compound  space group  expt.  functional  remark  formation energy per atom [eV atom⁻¹]
spinel CoCr2O4  Fd-3m, No. 227  formation enthalpy = -1430 kJ/mol, or -2.12 eV/atom (298 K, thermochemical tables)  rVV10  -  -1.9
Mo2N  I41/amd, No. 141  formation enthalpy = -81.89 kJ/mol, or -0.2829 eV/atom (powder, 298 K, combustion calorimetry)  AM05  -  -0.4
K2Si4O9  P63/m  K2Si4O9 (triclinic, P-1): formation enthalpy = -4315.8 kJ/mol, or -2.982 eV/atom (298 K)  MACE-MPA-0 (a learned potential that was trained on PBE), at its own relaxed structure and not DFT's  -  -2.6
monoclinic ZrO2  P21/c, No. 14  formation enthalpy = -1100.6 kJ/mol (baddeleyite, 298 K)  HSE06+D3  -  -3.6
NiPS3  C2/m, No. 12  -  BLYP  it relaxed far from the starting structure  -0.2
D0a NbNi3  -  formation enthalpy = -130 kJ/mol (give or take 0.049, by calorimetry)  revTPSS  -  -0.3
Eu2O2(SO4)  C2/c, No. 15  -  HSE06+D3  -  -2.6
carlinite (Tl2S)  -  Tl2S (anti-CdI2 type): formation enthalpy = -97 kJ/mol  r²SCAN+D3  -  -0.4
BaCu2GeS4  P3121, No. 152  -  r2SCAN  -  -1.0
LaRh  Cmcm, No. 63  formation enthalpy = -113 kJ/mol (298 K, high temperature calorimetry)  rVV10  -  -0.7
YNiSb  F-43m  -  HSE06  -  -1.1
Zr2Ag  I4/mmm, No. 139  -  PBE0  -  -0.1
wolframite InTaO4  -  -  r²SCANh  -  -2.6
YbB6  Pm-3m, No. 221  -  HSE06+D3  -  -0.5
CsOH  Cmc21, No. 36  CsOH (Cmcm): formation enthalpy = -417.2 kJ/mol (298 K)  BLYP  -  -1.3
fluorite CaF2  -  formation enthalpy = -1228 kJ/mol, or -4.2425 eV/atom (298 K)  rev-vdW-DF2  -  -4.1